Computed values

At the PBE level, CrMo3 in Fm-3m shows a ν<sub>H</sub> of 0.301, a v<sub>L</sub> (polycrystal) of 6.572 km/s, a v<sub>t</sub> (polycrystal) of 3.507 km/s and a Debye temperature Θ<sub>D</sub> from the average sound velocity of 474.9 K.

At the LDA level, Co<sub>2</sub>Hf<sub>3</sub>Si<sub>3</sub> in Cmcm, orthorhombic shows a DOS within ~0.4 eV of E<sub>F</sub> of 0.723 states/eV per atom.

According to PBEsol, AsBaNi<sub>2</sub>P in I4mm, tetragonal has a lattice constant a of 3.961 Å, a lattice constant c of 11.89 Å, a volumetric mass density of 6.421 g/cc, a nearest-neighbor distance averaged over all atoms of 2.472 Å and a minimum interatomic distance of 2.224 Å.

At the PBE level, the (010) surface plane of cobalt monoboride in Cmcm, orthorhombic (14.3 Å film) shows a workfunction of 5.06 eV.

At the WC level, the neutral O vacancy (site 2 of 2) in HfO<sub>8</sub>Ti<sub>2</sub>Zr in I-4, tetragonal (24-atom cell) shows a theoretical largest energy gap near the Fermi level of 2.365 eV and a theoretical ε(lowest unoccupied) − ε(highest occupied) of 0.522 eV.

According to PBE, a Sb-on-Mg substitution in magnesium monoxide in Fm-3m, cubic (1 in 27) has a lattice constant a of 4.304 Å, a mean dopant-site bond length (CN = 6) of 2.305 Å and a relative change in mean atomic volume of 4.113 %.

According to r2SCAN, the (0001) surface plane of hcp elemental lead (14.6 Å film) has a DOS within ~0.2 eV of E<sub>F</sub> of 0.630 states/eV per atom.

According to PET-OMat-S (machine-learned potential), the neutral Ge vacancy in GeN<sub>2</sub>OSi in Cm, monoclinic (30-atom cell, from the pure elements) has a defect formation enthalpy ΔH<sub>f</sub> of 9.81 eV.

At the PBE+D3(BJ) level, PdS<sub>6</sub>Ta<sub>2</sub> in C2/m, monoclinic shows a lattice constant a of 11.59 Å, a b of 3.245 Å, a lattice constant c of 9.839 Å, a volumetric mass density of 6.534 g/cc, a nearest-neighbor distance averaged over all atoms of 2.400 Å and a conventional-cell β of 114.8 °. Experimentally, it has a = 11.787, b = 3.272, c = 9.971 Å (diffraction, on the paper's own axes).

At the HSE06@PBE level, the (10-10) surface plane of 2H-carborundum (13.4 Å film, hydrogen-capped) shows an IP of 5.50 eV.

At the PBEsol level, YInO3 in Pm shows a theoretical band gap E<sub>g</sub> of 1.96 eV. Experiment gives YInO3 (P63cm) a band gap of 3.8 eV (powder, diffuse reflectance edge).

At the HSE06@PBE level, the (101) surface plane of rutile germanium(IV) oxide (9.7 Å film) shows a theoretical direct band gap of 3.294 eV. Experiment gives bulk GeO2 (rutile, P42/mnm) a band gap of 4.68 eV.